Calculated properties

calcium ruthenium oxide CaRuO<sub>4</sub> in I4<sub>1</sub>/a, tetragonal, -0.5% biaxial strain in the (001) plane
functional: r²SCAN
volume: 12.8 Å³ per atom

tetradymite Bi<sub>2</sub>Te<sub>2</sub>S, -3% uniaxial strain along [11-20]
functional: DD-r2SCANH+SOC
calculated band gap: 0.20 eV
experiment: unstrained Bi2Te2S (R-3m): band gap = 0.22 eV (polycrystal, from the Seebeck coefficient against temperature)

CdPd<sub>2</sub>Cu intermetallic in Fm-3m, cubic, on the lattice of ZnPd2Cu
functional: r²SCAN
mean distance to the nearest neighbour: 2.598 Å
mean distance from the Cd site to its 8 nearest neighbours: 2.598 Å

BeCdGe<sub>2</sub>As<sub>4</sub> in I-4, tetragonal, -1% uniaxial strain along [001]
functional: HSE06
mean transverse strain: 0.317 %

ordered TiRhSb<sub>0.5</sub>As<sub>0.5</sub> in P-4m2, tetragonal
functional: PBEsol
elastic constant C13: 131.2 GPa
elastic constant C33: 229.8 GPa
elastic constant C44: 68.91 GPa
Poisson's ratio (Hill average): 0.336
longitudinal speed of sound in a polycrystal: 5.572 km/s
transverse speed of sound in a polycrystal: 2.770 km/s

Ag<sub>5</sub>Sn intermetallic in C2, monoclinic, -3% biaxial strain in the (100) plane, other dimensions held
functional: vdW-DF3-opt2
density of states within about 0.2 eV of the Fermi level: 0.267 states/eV per atom

Ag6Si in C2/m
functional: r²SCAN
mean distance from the Si site to its 12 nearest neighbours: 2.904 Å

A15 V<sub>3</sub>Sb in Pm-3n, cubic
functional: PBEsol
lowest optical phonon at the zone centre (negative if imaginary): 110.5 cm⁻¹

ordered MgSn<sub>0.75</sub>Ge<sub>0.25</sub>As<sub>2</sub> in P1, triclinic
functional: PBEsol
mean electron mass: 0.06 electron masses

beryllium cadmium zinc sulfide Be<sub>2</sub>CdZn<sub>2</sub>S<sub>5</sub> in R3m, rhombohedral, +3% biaxial strain in the (11-20) plane
functional: M06-SX
calculated smallest direct gap: 2.957 eV

MoZn<sub>4</sub> intermetallic in Im-3m, cubic
functional: LDA
energy of formation: 0.74 eV per atom

Ga<sub>5</sub>N<sub>2</sub>PAs<sub>2</sub> in Cm, monoclinic
functional: PBEsol
volume: 17.0 Å³ per atom

TiWAl intermetallic in I4mm, tetragonal
functional: optB88-vdW
volume: 15.9 Å³ per atom

NaCl-type barium monoxide, at 8 GPa
functional: AFQMC
volume: 19.5 Å³ per atom

Y<sub>6</sub>ZnGeN<sub>8</sub> in P-42m, tetragonal
functional: r²SCAN
energy of formation: -1.20 eV per atom

La<sub>2</sub>Mn<sub>2</sub>O<sub>3</sub>Se<sub>2</sub> in I4/mmm, tetragonal
functional: HSE06
calculated band gap: 2.56 eV
experiment: optical gap = 1.56 eV (single crystal, dark exciton)